Cu3Rh2PtNi2 (space group Cm) by r2SCAN -> E_f 0.0 eV atom⁻¹
high quartz (SiO2), -1.2% strain applied along the [0001] axis by M05-2X -> calculated direct gap E_g,dir 10.98 eV; vs measured: unstrained SiO2 (P42/mnm): optical gap = 8.75 eV (single crystal, 290 K, optical absorption threshold)
2H-TaTe2 (space group P63/mmc) by r²SCAN+D3(BJ) -> density of states within about 0.2 eV of the Fermi energy 0.889 states/eV per atom, ΔE vs. 1T structure -5.87 meV atom⁻¹
Co3Ni4Pt (space group P2/m) by r2SCAN -> density of states within about 0.2 eV of the Fermi energy 0.860 states/eV per atom, spin polarisation near the Fermi level -67.91 %, largest atomic spin magnetic moment 2.026 Bohr magnetons
Yb2O2S (space group P-3m1), P = 12 GPa by r²SCAN+rVV10 -> average volume per atom 14 Å3/atom
TiCo5 (space group F-43m) by MACE-MPA-0 (machine-learned potential) -> average volume per atom 12 Å3/atom
Co3Pt2 (space group P-3m1), (0001) in-plane biaxial strain of -0.75% by AM05 -> density of states within about 0.2 eV of the Fermi energy 0.957 states/eV per atom, spin polarisation near the Fermi level -38.07 %, largest atomic spin magnetic moment 1.819 Bohr magnetons
V3NiN (space group Pm-3m), on the lattice of V3PtN by MACE-MPA-0 (machine-learned potential) -> K_0 189 GPa